arsenic(III) selenide (No. 12), ε_[010] = +2%, uniaxial; HSE06+D3; unit-cell edge length a 13.70 Å; b lattice parameter 3.779 Å; c 9.408 Å; theoretical density 5.298 g/cc; mean distance to the closest neighbouring atom 2.463 Å; shortest bond length from Se to its first coordination sphere 2.402 Å; vs experiment: As2Se3 (C2/m): a = 13.37, b = 3.73, c = 9.31 Å (powder, diffraction, on the paper's own axes); unstrained As2Se3 (amorphous, glass): density = 4.64 g/cm³